Formula & Symmetry & System & Functional & Remark & Result & measured \\
\hline
SeAs₂O₆F₂ & #147 & - & r2SCAN+D3(BJ) & - & volume per atom 14 Å³/atom & - \\
MgSbAs & #33 & - & LDA & doubtful: it includes the strain energy of another functional's geometry & ΔH_mix relative to MgSb₂ (Pna21) and MgAs₂ (Pna21) 6.754 meV atom⁻¹ & - \\
CdGaAlSTeSe₂ & #1 & - & r2SCAN+D3(BJ) & doubtful: it includes the strain energy of another functional's geometry & ΔH_mix relative to CdGaAlSSe₃ (P1) and CdGaAlSTe₃ (P1) 8.778 meV atom⁻¹ & - \\
La2Rh & R-3m & -2.4% biaxial strain in the (0001) plane & PBEsol & - & volume per atom 30 Å³/atom & - \\
Zr4PN3 & Pm-3m & - & PET-OMAD-S (machine-learned potential) & - & shear modulus (VRH average) 104.5 GPa; modulus of elasticity (Hill average) 267.7 GPa; max. Γ phonon freq. (computed cell) 550.4 1/cm; ΔH_mix relative to ZrP (Fm3̄m) and ZrN (Fm3̄m) 295.4 meV atom⁻¹; Poisson's ratio (Hill) 0.281; longitudinal acoustic velocity (polycrystalline average) 7.132 km/s & - \\
NbPt₆Sn & #123 & - & PBEsol & - & volume per atom 16 Å³/atom & - \\
cubic TiAl₃ & - & - & HSEsol & - & volume per atom 15 Å³/atom & - \\
AuAlSeS & #3 & - & r²SCAN & - & effective mass of electrons 0.34 m0 & - \\
TiMo3 & Fm-3m & - & PBEsol+DMFT & - & computed band gap E_g 0.0 eV & - \\
Nb₃Ni₂ & #139 & - & PBEsol & - & compression modulus 198 GPa & - \\
Mo₂SiGe₃ & #5 & - & WC & doubtful: it includes the strain energy of another functional's geometry & ΔH_f -0.2 eV atom⁻¹ & - \\
SrLi2GeS2Se2 & C2 & +1% biaxial strain in the (001) plane & PBEsol & - & static dielectric constant κ 11 & - \\
Y₂ZrInN & #123 & - & r²SCAN & - & c-axis resistivity scaling figure of merit (ρ_0λ) 19.25 10⁻¹⁶ Ω m² & - \\
CdZn₄SSe₄ & #119 & - & Stillinger-Weber (force field) & - & lowest optical phonon frequency at Γ (imaginary shown as negative) 56.54 1/cm & - \\
tetragonal rutile SnO₂ & - & uniaxial strain ε = -3% along [110] & rigid-ion Morse (force field) & - & volume per atom 12 Å³/atom & unstrained SnO2 (P42/mnm): volume = 11.91 Å³/atom (diffraction) \\
Li2NaInCl6 & R3 & -2.4% biaxial strain in the (10-10) plane & HSE06 & - & lowest optical phonon frequency at Γ (imaginary shown as negative) 81.71 1/cm & - \\